crystal	symmetry	case	method	remark	result	observed
KLiCu2Br4	I222	-0.5% uniaxial strain along [010]	HISS	-	minimum optical phonon frequency ω_min at the Γ point (imaginary modes negative) 31.79 cm-1	-
HfW4Zr	F-43m	-	hybrid DFT (HSE06)	-	density of states within about 0.2 eV of the Fermi energy 0.278 states/eV per atom	-
AsAu4Ca4Sb3	Imm2	-	DFT (r2SCAN)	-	calculated bandgap 0.00 eV	-
MgLa2TiO6	C2/m	-1.2% uniaxial strain along [001]	DFT (PBEsol)	-	cell volume per atom 11.9 A^3/atom	unstrained MgLa2TiO6 (P21/c): volume = 12.10 Å³/atom (diffraction)
CuF3	C2/m	-1.6% biaxial strain in the (001) plane	mTASK	-	calculated bandgap 2.13 eV	-
GeIn2S2Te2	R3m	on the lattice of SnIn2S2Te2	r²SCAN+rVV10	-	minimum optical phonon frequency ω_min at the Γ point (imaginary modes negative) -70.59 cm-1	-
Hf4S6Se4Ti	P3m1	+1% uniaxial strain along [1-100]	HSE06+D3(BJ)	-	calculated bandgap 0.86 eV	-
tellurium trioxide	R-3c	-	PET-OMat-S (machine-learned potential)	-	cell volume per atom 12.2 A^3/atom	volume = 11.35 Å³/atom (diffraction)
GeMnSr	P4/nmm	-	DFT (PBEsol)	-	total magnetic moment per atom 0.72 μ_B/atom	-
AlTi3Zr2	R-3m	-	PBEsol+DMFT	-	calculated bandgap 0.00 eV	-
PtSi2Ti2	C2/m	-	DFT (PBEsol)	-	density of states within about 0.4 eV of the Fermi energy 0.671 states/eV per atom; Γ-point frequency of the computational cell's topmost phonon branch 528.7 cm-1	-
Ge3Hf3N8	R-3m	-	SevenNet-l3i5 (machine-learned potential)	-	single-crystal elastic constant C44 91.40 GPa; Γ-point frequency of the computational cell's topmost phonon branch 714.0 cm-1; VRH Poisson's ratio 0.264; vL (polycrystal) 6.106 km s⁻¹; transverse acoustic velocity vT in polycrystalline form 3.458 km s⁻¹; elastic-constant Debye temperature TD 501.2 K	-
MoRh2	Immm	-	DFT (PBEsol)	-	cell volume per atom 14.0 A^3/atom	-
MoO6RbSe	P312	on the lattice of RbMoTeO6	r²SCAN-L	doubtful: a missing or small moment may come from starting with too little spin, or none	density of states within about 0.2 eV of the Fermi energy 0.191 states/eV per atom	-
B3InN4	P-43m	-	PET-OMat-S (machine-learned potential)	-	bulk modulus 254 GPa	-
AgCd	R-3m	-	LDA (VWN)	doubtful	average band velocity magnitude at EF 12.91 10⁵ m/s	-